Computed values

With PBEsol, we obtain for orthorhombic ordered Ta0.5Nb0.5C [Pmmn] a volume per atom of 11.0 Å³ per atom.
With PBEsol, we obtain for W2CrFe [Fm-3m] a volume per atom of 13.3 Å³ per atom.
Calculations on Ba2LuBiO6 [Fm-3m] with PBEsol yield a volume per atom of 15.3 Å³ per atom.
As measured, unstrained Ga2O3 (C2/m) has a volume of 10.44 Å³/atom (273 K, diffraction). With vdW-DF-cx, we obtain for β-Ga2O3 [C2/m] (under biaxial strain of +1.5% in the (010) plane) a volume per atom of 11.0 Å³ per atom.
Experiment gives CO2 (Pa-3) at ambient pressure a volume of 14.82 Å³/atom (150 K, diffraction). Calculations on rhombohedral CO2 [R-3c] (at 3 GPa) with r²SCAN+rVV10 yield a volume per atom of 11.5 Å³ per atom.
With SevenNet-l3i5 (machine-learned potential), we obtain for TiW3 [C2/m] a volume per atom of 16.0 Å³ per atom.
With PET-MAD-S 1.6 (machine-learned potential), we obtain for tetragonal MgPbSSe [P4/mmm] a volume per atom of 24.4 Å³ per atom.
Calculations on trigonal ordered Ba0.5Sr0.5AgP [P-3m1] with vdW-DF2 yield a volume per atom of 27.2 Å³ per atom.
Calculations on tetragonal Nb2S [P4/nmm] ([110] axis strained uniaxially by +3%) with HSE06+D3(BJ) yield a volume per atom of 16.1 Å³ per atom.
Calculations on rhombohedral CaB2HfO6 [R-3c] with WC yield a volume per atom of 11.2 Å³ per atom.
With TM, we obtain for rhombohedral PdAgC2 [R-3m] a volume per atom of 12.4 Å³ per atom.
With BEEF-vdW, we obtain for AuBi [Cmcm] a volume per atom of 28.1 Å³ per atom.